{"compound": "monoclinic WMo₂GeSi₅", "space_group": "Cm", "method": "MACE-MPA-0 (machine-learned potential)", "remark": "without LO-TO splitting", "ω_max(Γ) [cm⁻¹]": 383}
{"compound": "trigonal platinum dibismuthide", "space_group": "P31m", "system": "(0001) in-plane biaxial strain of -1.2%", "method": "PET-MAD-S 1.6 (machine-learned potential)", "E(ε) − E(0) [meV atom⁻¹]": 1.858, "avg. in-plane stress (+ = tension) [GPa]": -0.946}
{"compound": "pyrochlore Y₂Mn₂O₇", "method": "PBEsol", "lattice constant a [Å]": 9.855, "calculated density [g/cm3]": 5.548, "mean nearest-neighbor separation [Å]": 1.967, "observed": "a = 9.902 Å (pyrochlore, 300 K, powder diffraction)"}
{"compound": "hexagonal HfNbN₂", "space_group": "P-6m2", "method": "LDA", "remark": "doubtful: it includes the strain energy of another functional's geometry", "formation energy from the elements [eV per atom]": -1.64}
{"compound": "Ru2Si", "space_group": "Pnma", "system": "+1% biaxial strain in the (100) plane", "method": "r2SCAN", "volume per atom [Å^3/atom]": 13.1}
{"compound": "tetragonal ordered Hf₀.₂₅Zr₀.₇₅S₂", "space_group": "P-4m2", "method": "SCAN", "remark": "doubtful: it includes the strain energy of another functional's geometry", "formation energy from the elements [eV per atom]": -1.61}
{"compound": "orthorhombic SrCaC₂O₆", "space_group": "Pmc2₁", "method": "r2SCAN", "volume per atom [Å^3/atom]": 12.4, "observed": "volume = 12.24 Å³/atom (diffraction)"}
{"compound": "rhombohedral NbTaW₂Mo₄", "space_group": "R-3m", "method": "SCAN", "remark": "doubtful: it includes the strain energy of another functional's geometry", "formation energy from the elements [eV per atom]": -0.13}